DFT results

We ran evGW0@r²SCAN on ordered ZnS0.25Se0.75 (Cm) and found that its calculated bandgap energy is 2.97 eV.

When Zn3Cd3Se2Te4 (Cm) (in the unit cell of Cd3Zn3S2Te4) is calculated with DFT (r2SCAN), the calculated bandgap energy is 0.87 eV.

When SbTe (I4/mmm) is calculated with r²SCAN-L, the calculated bandgap energy is 0.00 eV.

We ran PBEsol+SOC on InAg2PdCo (P3m1) (+1.6% isotropic strain within the (0001) plane) and found that its calculated bandgap energy is 0.00 eV.

We ran MS0 on Zr4C3N (P4/mmm) and found that its calculated bandgap energy is 0.00 eV.

We ran hybrid DFT (HSE06) on InSbS (P21/m) (in the unit cell of InAsS) and found that its calculated bandgap energy is 0.00 eV.

When GaAlN2 (P-4m2) (at 5 GPa) is calculated with SG4, the calculated bandgap energy is 2.84 eV.

When HgI3 (C2) is calculated with hybrid DFT (HSE06) (remark: doubtful: it relaxed to a cell whose proportions differ from the given one's by over 8%), the calculated bandgap energy is 2.74 eV.

When KAg2PSe4 (I-42m) (on the lattice of KAg2PS4) is calculated with CAM-B3LYP+SOC, the calculated bandgap energy is 4.63 eV.

We ran r²SCAN+rVV10 on TiAg3F7 (R3m) ([11-20] axis strained uniaxially by -2%) and found that its calculated bandgap energy is 1.88 eV.

We ran DD-RSH-CAM on RbClF2 (R-3m) and found that its calculated bandgap energy is 9.46 eV.

We ran hybrid DFT (HSE06) on SrPt2SiAl (I-4m2) and found that its calculated bandgap energy is 0.00 eV.

When Ti4Al3 (I4/mmm) is calculated with DFT (LDA), the calculated bandgap energy is 0.00 eV.

We ran DFT-PBEsol on ZnBe3SeTe3 (Pm) (-2% isotropic strain within the (100) plane) and found that its calculated bandgap energy is 1.27 eV.

When ordered MgSn0.5Si0.5O3 (C2/m) is calculated with hybrid DFT (HSE06), the calculated bandgap energy is 4.70 eV.

When GaSc2P (Cmcm) (-1% isotropic strain within the (001) plane) is calculated with DFT-PBEsol, the calculated bandgap energy is 0.00 eV.

We ran rSCAN on L10 MnIr (P4/mmm) (sheared by +5.4% between the [110] and [001] axes) and found that its calculated bandgap energy is 0.00 eV.

We ran DFT (r2SCAN) on NbGaO4 (C2/m) (+3% isotropic strain within the (010) plane) and found that its calculated bandgap energy is 4.09 eV.

When Pd2ZrCeSb2 (C2/m) ([11-20] axis strained uniaxially by -3%) is calculated with DFT-PBEsol, the calculated bandgap energy is 0.00 eV.

When Pd3W (I4/mmm) ([110] axis strained uniaxially by -1%) is calculated with HISS, the calculated bandgap energy is 0.00 eV.

When Ba2YO4 (I4/mmm) is calculated with r²SCAN+SOC, the calculated bandgap energy is 0.00 eV.

When SnMgP2 (I-42d) is calculated with PBEsol+D3(BJ), the calculated bandgap energy is 1.25 eV.

When TiMnAu4 (Cmmm) is calculated with hybrid DFT (HSE06), the calculated bandgap energy is 0.00 eV.

We ran MS2 on ordered Al0.75In0.25P0.25As0.25Sb0.5 (Cm) and found that its calculated bandgap energy is 0.84 eV.

We ran hybrid DFT (HSE06) on InNaCs2Br4 (P2/m) and found that its calculated bandgap energy is 3.61 eV.

When HgPb3SeTe3 (Amm2) is calculated with hybrid DFT (HSE06), the calculated bandgap energy is 0.74 eV.

We ran hybrid DFT (HSE06) on SnNi6V (P4/mmm) and found that its calculated bandgap energy is 0.00 eV.

Experimentally, unstrained Si (4-layer polytype, P63/mmc) has a band gap of 1.2 eV (optical transmission). We ran CAM-B3LYP on hexagonal diamond Si (+0.75% isotropic strain within the (0001) plane) and found that its calculated bandgap energy is 3.74 eV.

We ran rVV10 on ordered HfS0.5SeTe0.5 (P3m1) and found that its calculated bandgap energy is 0.00 eV.

We ran DFT (r2SCAN) on Y2Ir3Ga (R-3m) and found that its calculated bandgap energy is 0.00 eV.

In the lab, BaO (phase not stated) shows a band gap of 3.98 eV (2 K, direct, at X). We ran DD-r²SCANH on BaO (F-43m) and found that its calculated bandgap energy is 4.69 eV.

When Co3PtN (Pm-3m) is calculated with HSE12, the calculated bandgap energy is 0.00 eV.